Calculated properties

Formula, Space group, Case, Functional, Remark, Result, observed
Ti2TaAl, "Fm-3m, #225", -, LAK, -, density of states within about 0.2 eV of the Fermi level 1.033 states/eV per atom; mean Fermi velocity 3.216 10⁵ m/s, -
ordered Sn0.5Ge2.5N4, "F-43m, #216", biaxially strained by +1.6% in the (001) plane, PET-MAD-S 1.6 (machine-learned potential), -, mean lattice thermal conductivity at 300 K 24.34 W/(m K); lattice thermal conductivity across the c axis at 300 K 23.53 W/(m K); lattice thermal conductivity along the c axis at 300 K 25.97 W/(m K); mean lattice thermal conductivity at 300 K with a single isotope of each element 25.30 W/(m K), -
Ti2MoAu, "P4/mmm, #123", -, AM05, -, volume 15.8 Å³ per atom, -
monoclinic yttrium niobate, -, -, RS-DDH, -, calculated band gap 5.84 eV, optical gap 4.3 eV (luminescence excitation spectrum)
pyrite-type ruthenium ditelluride, -, at p = 3 GPa, r²SCAN, without LO-TO splitting, highest zone-center phonon 239 cm⁻¹, "RuTe2 (Pa-3) at ambient pressure: highest zone-centre phonon 247 cm⁻¹ (single crystal, 80 K, far-infrared reflectance peak)"
FeCo2AlC, "P4/mmm, #123", biaxially strained by +2% in the (100) plane, MACE-MPA-0 (machine-learned potential), without LO-TO splitting, highest zone-center phonon 601 cm⁻¹, -
RhCu2Al4, "R-3m, #166", -, r²SCAN, -, density of states within about 0.2 eV of the Fermi level 0.420 states/eV per atom, -
LuCoBN, "P4/nmm, #129", -, r2SCAN+rVV10, -, formation energy -1.23 eV per atom, -
ReGe, "P2_13, #198", lattice parameters set to ReSi values, LDA, -, density of states within about 0.2 eV of the Fermi level 0.636 states/eV per atom, -
Cd2Zn4Se4STe, "P1, #1", lattice parameters set to Mg2Zn4Se4STe values, HSE06, -, calculated smallest direct gap 2.274 eV, -
Si3Ge2Sn, "I-4m2, #119", -, TM, -, volume 22.6 Å³ per atom, -
MgYAu2Cd2, "P-3m1, #164", "+1.5% equibiaxial strain in (0001), other strain components zero", LDA+SOC, -, density of states within about 0.2 eV of the Fermi level 0.495 states/eV per atom, -
Ru3Sb, "P6_3/mmc, #194", -, PBEsol, -, formation energy 0.23 eV per atom, -
indium phosphate, "Cmmm, #65", [010]–[100] shear strain: +5.4%, HSE06, -, calculated smallest direct gap 3.198 eV; energy relative to the unstrained cell 4.702 meV/atom; shear stress 2.912 GPa, -
RbCaH2F, P4/mmm, +0.8% uniaxial strain along [100], LDA, -, volume 16.6 Å³ per atom, -
Rb2CuBi, "Cmcm, #63", -, HSE06, -, volume 38.8 Å³ per atom, -
titanium diantimonide, "P4/nmm, #129", -, PET-OMAD-S (machine-learned potential), -, volume 21.8 Å³ per atom, "TiSb2 (I4/mcm): volume 21.42 Å³/atom (293 K, diffraction)"
AgCu5, "P4/mmm, #123", -, EAM (force field), -, shear modulus (Hill average) 48.01 GPa; Young's modulus (Hill average) 129.4 GPa; elastic constant C11 236.7 GPa; elastic constant C12 81.95 GPa; elastic constant C13 124.4 GPa; elastic constant C33 154.4 GPa, -
LuInSe2, "R3m, #160", -, HSE06, -, calculated band gap 1.06 eV, -
La2NiZnB, P4/mmm, -, r²SCAN, -, volume 22.4 Å³ per atom, -
ScAuCu, "P4/mmm, #123", -, r²SCAN, -, density of states within about 0.4 eV of the Fermi level 0.334 states/eV per atom; highest zone-centre vibration of the computed cell 264.5 cm⁻¹, -
Sb2SO6, C2/c, -, PET-MAD-S 1.6 (machine-learned potential), -, volume 14.2 Å³ per atom, -
lithium iodide, "P-3m1, #164", under uniaxial strain of +1% in the [1-100] direction, LDA, without LO-TO splitting, highest zone-center phonon 306 cm⁻¹, "LiI (Fm-3m): highest zone-centre phonon 144 cm⁻¹ (film, far-infrared transmission)"
Al4ZnGa, "P4/mmm, #123", -, r²SCAN, -, "Drude plasma energy (mean over directions) 10.81 eV; Drude plasma energy (in the basal plane) 11.26 eV; Drude plasma energy (along c) 9.843 eV; resistivity times mean free path, ρλ (mean over directions) 6.549 10⁻¹⁶ Ω m²; resistivity times mean free path, ρλ (in the basal plane) 6.090 10⁻¹⁶ Ω m²; resistivity times mean free path, ρλ (along c) 7.709 10⁻¹⁶ Ω m²", -
K4Sr4AsPBi2, "I4mm, #107", -, MACE-MPA-0+D3(BJ) (machine-learned potential), -, formation energy -0.69 eV per atom, -
Ga2BNAs2, Cm, -, rev-vdW-DF2, -, calculated band gap 0.00 eV, -
hafnium disulfide, "Fd-3m, #227", -, r²SCAN, -, volume 23.0 Å³ per atom, -
Lu4N2O3, C2/m, -, PBEsol, -, lowest optical phonon at the zone centre (negative if imaginary) 70.94 cm⁻¹; mean electronic relative permittivity 5.663; mean lattice thermal conductivity at 300 K 7.619 W/(m K); mean lattice thermal conductivity at 300 K with a single isotope of each element 7.622 W/(m K); long-wavelength refractive index (mean over directions) 2.380, -
Ba2SrTiSn2O9, "P-3m1, #164", -, AM05, -, electron effective mass 0.37 electron masses, -
rocksalt scandium monosulfide, "Fm-3m, #225", -, HSE06, -, volume 17.4 Å³ per atom, volume 17.23 Å³/atom (diffraction)
La3RuZn2, "P4/mmm, #123", biaxially strained by -0.8% in the (001) plane, PBEsol, -, "density of states within about 0.2 eV of the Fermi level 1.055 states/eV per atom; energy relative to the unstrained cell 0.377 meV/atom; mean in-plane stress, positive in tension -0.423 GPa", -
Ba2GaSi3, Pmm2, -, HISS+SOC, -, volume 25.4 Å³ per atom, -